Calculated properties

According to HSE06 hybrid DFT, In3AsSb2 (I-4m2, no. 119) (+1.5% (001) biaxial strain) (remark: doubtful: the step to a band edge, which was taken from another method's bands, may not hold here) has a calculated bandgap of 0.00 eV.
According to r2SCAN meta-GGA, zinc indium aluminum oxide (Zn2InAlO5) (P6_3/mmc, no. 194) has a calculated smallest direct gap of 2.183 eV.
According to HSE06 hybrid DFT, copper zinc oxide (CuZnO2) (P3m1, no. 156) has a maximum site-projected spin moment of 0.790 μB.
Experimentally, LaScO3 (Pnma) has a band gap of 6.0 eV (onset of optical conductivity). At the HSE06 hybrid DFT level, lanthanum scandium oxide (LaScO3) (P3m1, no. 156) shows a calculated bandgap of 5.11 eV.
At the PBE+D3(BJ) level, AlB7N8 (Cm) (at 1 GPa) shows a largest N–ligand distance in the first coordination shell of 1.521 Å and a (V − V0)/V0 of -3.401 %.
According to DFT (PBE), lanthanum lutetium aluminum oxide (La2LuAlO6) (P-6m2, no. 187) has an electron band mass of 0.43 mₑ.
At the r2SCAN meta-GGA level, a sheet of SnVS2Se2 shows a work function of 5.88 eV.
According to SevenNet-l3i5+D3(BJ) (machine-learned potential), PbSrHf2O6 (Fm-3m) has a lowest zone-centre optic mode frequency (negative when imaginary) of -159.2 cm^-1.
At the PET-OMAD-S (machine-learned potential) level, calcium hafnium gold antimonide (CaHfAu8Sb4) (C2/m, no. 12) shows a mean atomic volume of 20.6 Å3/atom.
According to r²SCAN+D3(BJ), In2GaAlN4 (Cm) (+2.25% uniaxial strain along [100]) has a calculated bandgap of 1.01 eV.
At the r2SCAN meta-GGA level, AlGaN2 (P3m1) shows a calculated bandgap of 3.38 eV.
According to WC, CsKClI (R3m, no. 160) has a harmonic mean of the directional hole effective masses of 1.657 mₑ.
According to optB88-vdW, hcp Li (+3.6% biaxial strain in (11-20), no Poisson relaxation) has a density of electronic states g(E) within roughly 0.2 eV on either side of the Fermi level of 0.495 states/eV per atom, a ⟨vF⟩ of 8.045 10⁵ m/s, an E_strained − E_unstrained of 5.278 meV per atom and an average of the two in-plane principal stresses (tension taken as positive) of 1.105 GPa.
According to optB88-vdW, Zr4S2Se3Te3 (P3m1, no. 156) (remark: doubtful: it includes the strain energy of another functional's geometry) has an E_f of -1.22 eV atom⁻¹.
According to DFT-LDA, anhydrite (CaSO4) (-0.8% [100] uniaxial strain) has a harmonic mean of the directional hole effective masses of 3.046 mₑ, an E_strained − E_unstrained of 0.410 meV per atom and a uniaxial stress σ (positive in tension) of -1.326 GPa.
According to DFT (PBEsol), scandium gallium nitride (Sc2GaN3) (P-3m1, no. 164) (-2.4% [11-20] uniaxial strain) has a mean atomic volume of 10.5 Å3/atom.
According to HSE03, scandium indium nitride (ScInN2) (P4/mmm, no. 123) (+2% [001] uniaxial strain) has a calculated smallest direct gap of 1.847 eV.
At the DFT (PBE) level, a sheet of Bi3AsSe6 (+1.2% uniaxial strain along the shortest lattice vector) (remark: doubtful) shows an IP of 5.81 eV.
According to optB86b-vdW, the Fe-Co-Pt compound Fe3Co2Pt (P-3m1, no. 164) has a net spin moment of 2.01 Bohr magnetons per atom.
According to PET-MAD-S 1.6+D3(BJ) (machine-learned potential), hafnium zirconium oxide (Hf2Zr3O10) (R-3m, no. 166) (pressurized to 2 GPa) has a mean atomic volume of 10.7 Å3/atom.
According to DFT-LDA, α-NiS (P6_3/mmc, no. 194) (+2% [1-100] uniaxial strain) has a lowest zone-centre optic mode frequency (negative when imaginary) of 85.44 cm^-1.
According to DFT (PBE), MoWS6 (P4mm) has a ρ_calc of 2.944 g/cm^3, an average distance from each atom to its closest neighbor of 2.221 Å, a lattice parameter along the a axis of 6.355 Å and an average first-shell bond length around the S site of 2.285 Å.
In experiments on KI (rocksalt, Fm-3m), the band gap is 6.3 eV (80 K, direct, Γ15(3/2)-Γ1 interband threshold, optical absorption). At the r2SCAN meta-GGA level, potassium iodide (KI) (Pm-3m, no. 221) shows a calculated bandgap of 4.04 eV.
According to SevenNet-l3i5+D3(BJ) (machine-learned potential), P4S5 (P21/m) (+1.8% shear strain between [100] and [010]) (remark: doubtful: it relaxed to a cell whose proportions differ from the given one's by over 8%) has an E_strained − E_unstrained of 0.187 meV per atom and a σ_shear of 0.151 GPa.
According to LAK, the Fe-Pt-Ni compound FePtNi2 (Pmma, no. 51) (+1.5% (100) biaxial strain) has a density of electronic states g(E) within roughly 0.2 eV on either side of the Fermi level of 0.491 states/eV per atom, a spin polarisation of the electronic states near the Fermi level of -55.69 % and a maximum site-projected spin moment of 3.389 μB.
At the DFT (PBEsol) level, Sb2ScAlO6 (C2/m) (on the lattice of Sb2FeAlO6) shows a calculated bandgap of 1.46 eV.
At the revTPSS level, the Fe-Co-Pt compound Fe2CoPt (P4mm, no. 99) (remark: doubtful: it includes the strain energy of another functional's geometry) shows an E_f of -0.12 eV atom⁻¹.
According to PW91, half-Heusler LuNiBi (F-43m, no. 216) (at the lattice parameters of MgNiBi) has a net spin moment of 0.00 Bohr magnetons per atom.
At the DFT (PBEsol) level, nickel germanide (Ni5Ge3) (C2/c, no. 15) (-1% (100) biaxial strain) shows a mean atomic volume of 11.9 Å3/atom.
At the rVV10 level, LuSnPBr (R3m, no. 160) (+1.5% [0001] uniaxial strain) shows a lattice parameter along the a axis of 3.867 Å, a c of 26.27 Å, a ρ_calc of 5.923 g/cm^3, an average distance from each atom to its closest neighbor of 2.811 Å, a shortest bond length from Br to its first coordination sphere of 2.923 Å and a largest Br–ligand distance in the first coordination shell of 2.923 Å.
According to DFT-LDA, MoReC2Se2 (P2/m, no. 10) has a density of electronic states g(E) within roughly 0.2 eV on either side of the Fermi level of 0.380 states/eV per atom.
At the PBE+D3(BJ) level, AuGaCl4 (C2/m) shows an electron band mass of 0.43 mₑ.